Formula & Space group & System & Method & Remark & Result & experimental value \\
\hline
Cs1 Fr1 H2 Pt1 & P4/mmm & - & GGA-PBEsol & - & E_f -0.27 eV atom⁻¹ & - \\
Ca1 Ge2 Pd1 Pt1 & I-4m2 & - & GGA-PBEsol & - & lowest zone-center optical phonon frequency (negative if imaginary) 63.09 1/cm & - \\
Nb1 W1 Zr1 & Imma & - & LAK & doubtful: it includes the strain energy of another functional's geometry & E_f 0.00 eV atom⁻¹ & - \\
D0a NbPt3 & - & under biaxial strain of -1% in the (100) plane & GGA-PBEsol & - & DOS near E_F (about ±0.2 eV) 0.602 states/eV per atom; E_strain 5.199 meV atom⁻¹; average in-plane stress (tensile positive) -5.345 GPa & - \\
Ag2 Ca1 Se4 & I4_1/a & under 1 GPa & BLYP & - & volume per atom 26.6 A^3/atom & - \\
Hg1 Se3 Sn1 Zn1 & P3m1 & - & GGA-PBEsol & - & crystal density 7.730 g/cm3; ⟨d_NN⟩ 2.763 Å; a 3.967 Å; unit-cell parameter c 9.796 Å; ⟨d_NN⟩ (Hg site, 6-fold coordination) 2.883 Å & - \\
Ni1 Pt1 Zr2 & Pmc2_1 & - & HSE06 hybrid DFT & - & E_f -0.84 eV atom⁻¹ & - \\
B2 MgLa & - & - & MACE-MPA-0 (machine-learned potential) & - & bulk modulus 38 GPa & - \\
BaIrO2 & Cmcm & -1% biaxial strain in the (010) plane & r2SCAN meta-GGA & - & volume per atom 17.0 A^3/atom & - \\
Co7 Fe1 Sn1 Ta3 & R3m & - & GGA-PBEsol & - & a 4.748 Å; unit-cell parameter c 22.92 Å; crystal density 12.57 g/cm3; ⟨d_NN⟩ 2.461 Å; shortest Sn–neighbor distance in the first coordination shell 2.765 Å; longest Sn bond length in the first coordination shell 2.919 Å & - \\
Cu1 Ni2 Sb1 & P4/mmm & - & SCAN+rVV10 & - & DOS near E_F (about ±0.2 eV) 0.704 states/eV per atom; ⟨v_F⟩ 4.096 10⁵ m/s & - \\
ordered Sb2S0.5Se2.5 & C2/m & - & r2SCAN meta-GGA & - & volume per atom 29.1 A^3/atom & - \\
vanadium digermanide & P6_222 & - & GGA-PBEsol & doubtful: two programs disagree under PBEsol & 589 nm extinction coefficient 2.653 & - \\
α-tantalum & - & - & MS-B86bl & - & theoretical energy band gap 0.00 eV & band gap 0 eV (a metal, no gap) \\
MnCoPtAl & F-43m & - & TPSS & - & magnetic moment per atom 1.25 Bohr magnetons per atom & - \\
ordered SnS1.5Se0.5 & P-1 & under biaxial strain of -3.6% in the (001) plane & rev-vdW-DF2 & - & volume per atom 23.0 A^3/atom & - \\
GeSn3S7Te & P3m1 & - & r²SCAN+rVV10 & - & DOS near E_F (about ±0.4 eV) 0.161 states/eV per atom & - \\
Al1 B2 Ga2 P5 & R3m & uniaxial strain ∥ [0001]: +2% & GGA-PBEsol & - & volume per atom 16.8 A^3/atom & - \\
Sn1 Ta5 & Cmmm & - & PET-MAD-S 1.6 (machine-learned potential) & - & volume per atom 18.4 A^3/atom & - \\
Na1 Nb1 O6 Sr1 Ti1 & F-43m & - & GGA-PBEsol & - & lowest zone-center optical phonon frequency (negative if imaginary) -115.4 1/cm; mean high-frequency relative permittivity 6.239; directionally averaged long-wavelength refractive index 2.498; refractive index difference n_e − n_o 0.000 & - \\
ordered MoTe1.75Se0.25 & Cm & under biaxial strain of -3.6% in the (100) plane & r²SCAN+rVV10 & - & a 29.38 Å; b 3.389 Å; unit-cell parameter c 5.868 Å; crystal density 7.866 g/cm3; ⟨d_NN⟩ 2.655 Å; shortest Te–neighbor distance in the first coordination shell 2.696 Å & - \\
BaCa5O6 & C2/m & - & GGA-PBEsol & - & volume per atom 14.8 A^3/atom & - \\
Fe2 Ga1 Ti1 & P4/mmm & - & MACE-MPA-0 (machine-learned potential) & - & c44 111.6 GPa; Poisson's ratio (Voigt–Reuss–Hill average) 0.277; polycrystalline longitudinal sound velocity 6.003 km/s; polycrystalline transverse sound velocity 3.333 km/s; elastic Debye temperature θ_D 476.0 K & - \\
VCd3 & Pm-3m & on the lattice of NbCd3 & r2SCAN meta-GGA & - & bulk modulus 76 GPa & - \\
KBaAs & F-43m & on the lattice of KBaSb & GGA-PBEsol & doubtful & directional harmonic mean hole mass ⟨1/m_h*⟩⁻¹ 1.305 m₀ & - \\
H2 N1 Tl1 & P2_1/m & - & r²SCAN+rVV10 & - & shortest N–neighbor distance in the first coordination shell 1.025 Å; longest N bond length in the first coordination shell 1.025 Å & - \\
Cd3BeS2Te2 & Pm & +0.75% biaxial strain in the (001) plane & r2SCAN meta-GGA & - & directional harmonic mean hole mass ⟨1/m_h*⟩⁻¹ 0.302 m₀; E_strain 0.712 meV atom⁻¹; average in-plane stress (tensile positive) 0.696 GPa & - \\
As1 Se1 U1 & I4/mmm & - & r2SCAN meta-GGA & - & magnetic moment per atom 0.83 Bohr magnetons per atom & As1 Se1 U1 (P4/nmm): saturation moment per atom 0.43 μB (4.2 K, spontaneous moment from easy-axis magnetisation) \\
Re3MoO12 & Pmmm & - & rSCAN & - & DOS near E_F (about ±0.4 eV) 0.191 states/eV per atom & - \\
Al2 Nb1 Ni2 Rh3 & P3m1 & - & GGA-PBEsol & - & volume per atom 13.8 A^3/atom & - \\
Sr2ZrIrO6 & C2/m & - & r2SCAN meta-GGA & - & E_f -2.73 eV atom⁻¹ & - \\
Be1 Cd5 S3 Te3 & Cm & - & HSE06 hybrid DFT & - & theoretical minimum direct energy gap 1.663 eV & - \\